When HgWO4 (space group Pca21) is calculated with r2SCAN+rVV10, the bulk modulus is 52 GPa. In the lab, HgWO4 (C2/c) shows a bulk modulus of 72.7 GPa (powder, high-pressure X-ray diffraction to 16 GPa). When B1 Cl2 Ti2 (space group R3̄m) is calculated with r2SCAN+rVV10, the formation energy is -1.50 eV per atom.